Simulation summary

| crystal | symmetry | functional | result | experiment |
|---|---|---|---|---|
| NaAuO2 | Cmcm, orthorhombic | HSE06 | calculated E_gap 2.77 eV | - |
| FeB | Cmcm | PBE | volume 8.0 Å3/atom | FeB (Pnma): volume 8.23 Å³/atom (300 K, diffraction) |
| CaCoGa5 | P4/mmm | r2SCAN | K0 78 GPa | - |
| Ba2BeP2 | Ibam | r2SCAN | calculated minimum vertical gap between the valence and conduction bands 0.87 eV | - |